Q: What does r2SCAN meta-GGA give for Ti2Cu5In (R-3m)?
A: The mean atomic volume is 13.7 Å³ per atom.

Q: What does r2SCAN meta-GGA give for Li2Sr4Mg6N7 (P3m1)?
A: The mean atomic volume is 15.2 Å³ per atom.

Task: estimate the GGA-PBE result for CaFeF5 (C2/c).
Answer: mean atomic volume 15.0 Å³ per atom
In the lab, CaFeF5 (P21/c) shows a volume of 14.11 Å³/atom (diffraction).

Q: What does r²SCAN+rVV10 give for SrCd2I6 (P-3m1)?
A: The mean atomic volume is 38.6 Å³ per atom.

Q: What does r2SCAN meta-GGA give for Na2BaSiO4 (I-42m)?
A: The mean atomic volume is 14.1 Å³ per atom.

Task: estimate the r2SCAN meta-GGA result for LiBeBN2 (I-4m2).
Answer: mean atomic volume 9.4 Å³ per atom

Task: estimate the r²SCAN+rVV10 result for HfWI7 (Cm).
Answer: mean atomic volume 37.3 Å³ per atom

Q: What does r²SCAN+rVV10 give for Ba2InO2N (Cmc21)?
A: The mean atomic volume is 21.5 Å³ per atom.

Q: What does GGA-PBE give for Co3GaSnS2 (R-3m)?
A: The mean atomic volume is 14.9 Å³ per atom.

Task: estimate the r²SCAN+U result for Cs2CrO3 (Cmcm).
Answer: mean atomic volume 22.4 Å³ per atom

Task: estimate the r2SCAN meta-GGA result for Co2ClF5 (C2).
Answer: mean atomic volume 13.6 Å³ per atom

Task: estimate the r2SCAN meta-GGA result for La2Pt (I4/mcm) (spin-paired calculation).
Answer: mean atomic volume 29.6 Å³ per atom

Task: estimate the r2SCAN meta-GGA result for Rh2BeAl (Fm-3m).
Answer: mean atomic volume 12.0 Å³ per atom

Task: estimate the r²SCAN+rVV10 result for ordered Mg0.5Zn0.5F2 (I41/a).
Answer: mean atomic volume 10.6 Å³ per atom

Task: estimate the r²SCANh result for LiCuMgS2 (P3m1).
Answer: mean atomic volume 15.5 Å³ per atom

Task: estimate the r2SCAN meta-GGA result for CaBeVN3 (P21).
Answer: mean atomic volume 11.3 Å³ per atom

Q: What does r2SCAN meta-GGA give for LiCuZnSi (F-43m)?
A: The mean atomic volume is 12.7 Å³ per atom.

Q: What does r²SCAN+rVV10 give for Li3CrTcO5 (P1)?
A: The mean atomic volume is 8.6 Å³ per atom.

Q: What does r²SCAN+rVV10 give for RbMn2Cd2P3 (R3m)?
A: The mean atomic volume is 22.9 Å³ per atom.

Q: What does r2SCAN meta-GGA give for CsWF7 (R3)?
A: The mean atomic volume is 16.8 Å³ per atom.

Task: estimate the r2SCAN meta-GGA result for KSiBO4 (P63).
Answer: mean atomic volume 11.7 Å³ per atom

Q: What does r2SCAN meta-GGA give for Zr2Pd2In (P42/mnm)?
A: The mean atomic volume is 19.3 Å³ per atom.

Q: What does r²SCANh give for NaLa3HgO6 (R-3c)?
A: The mean atomic volume is 15.2 Å³ per atom.

Task: estimate the r²SCAN+rVV10 result for NbKr2Br5 (P-1) (no spin).
Answer: mean atomic volume 33.8 Å³ per atom